DFT results

RPBE predicts that the (301) surface of Fe5Ni4 (I4/mmm) has a DFT-RPBE adsorption energy E_ads of H of -0.49 eV, a DFT-RPBE adsorption energy E_ads of N of -0.52 eV and a hydrogen adsorption energy minus nitrogen adsorption energy calculated with the RPBE functional of 0.03 eV.
r2SCAN predicts that ScHf3Zr2 (P-62m) has a ρ of 9.21 g/cc, a formation energy ΔE_cp relative to the most competing phases of 13 meV/atom, a cohesive energy (E_coh) of 5.75 eV/atom and a density of states at the Fermi energy of 0.61 per eV per atom.
r2SCAN predicts that hafnium germanate (HfGeO4) (I41/amd) has a B_0 of 222 GPa. Experiment gives HfGeO4 (I41/a) a bulk modulus of 242 GPa (high-pressure angle-dispersive powder X-ray diffraction).
r2SCAN gives Ca3Bi2Te6 (R-3m) a ΔH_f of -1.16 eV/atom.
r2SCAN+rVV10 predicts that scheelite-type yttrium vanadate (I41/a) has a ΔH_f of -3.33 eV/atom.
r2SCAN+rVV10 gives Bi5Nb3O15 (Pnc2) a ΔH_f of -2.13 eV/atom.
PBE0 gives Na2Ca3Si3O10 (C2/c) a calculated minimum direct band gap of 7.03 eV, a ρ of 2.86 g/cc and a formation energy ΔE_cp relative to the most competing phases of -11 meV/atom.
r2SCAN+U gives Mn3O2(BO3) (Pbam) a ρ of 4.57 g/cc and a formation energy ΔE_cp relative to the most competing phases of 0 meV/atom.
r2SCAN+rVV10 predicts that Ba2Sr2As2O (I4/mmm) has a B_0 of 49 GPa.
r2SCAN gives the (221) surface of Mg6Ni (Cmcm) (no spin) a vacuum work function of 3.69 eV.
r2SCAN predicts that DyBi2O4Cl (P4/mmm) has a shear modulus of 41 GPa and a Young's modulus of elasticity of 105 GPa.
r2SCAN gives CaAl3 (P63/mmc) a magnetization M of 0.00 Bohr magnetons per atom.
r2SCAN predicts that AlSiTe (R-3m) has a formation energy of the most stable exchange antisite pair of 1.23 eV.
r2SCAN+rVV10 predicts that HfAu3 (Pmmn) has a V/N of 17.7 Å³ per atom.
r2SCAN+rVV10 predicts that HgTaTe2 (0001) (R-3m) has a vacuum work function of 4.65 eV.
the RPA on formation and cohesion (on r2SCAN's orbitals) gives LaPd4In2 (I4/mmm) (remark: from fcc In) a random-phase-approximation (RPA) formation energy of -0.72 eV/atom.
r2SCAN gives Sr5Ge2N6 (C2/c) a V/N of 17.5 Å³ per atom.
r2SCAN+rVV10 predicts that ZnIn2SnSb4 (I-42m) has a V/N of 32.9 Å³ per atom.
r2SCAN gives CaTiPd6 (110) (P4/mmm) a specific surface energy of 1.57 J/m^2.
HSE06 predicts that Ca4TiN4 (P-1) has a calculated minimum direct band gap of 2.62 eV.
r2SCAN+rVV10 gives Rb3BiSe3 (P213) a ΔH_f of -1.12 eV/atom.
HSE06 predicts that alpha-NaAlO2 (R-3m) has a calculated electronic band gap of 6.86 eV.
PBEsol gives Mo2IrB2 (Pnnm) a B_0 of 332 GPa.
r2SCAN+rVV10 predicts that Ag2ZnSiTeS3 (P1) has a shear modulus of 18 GPa and a Young's modulus of elasticity of 48 GPa.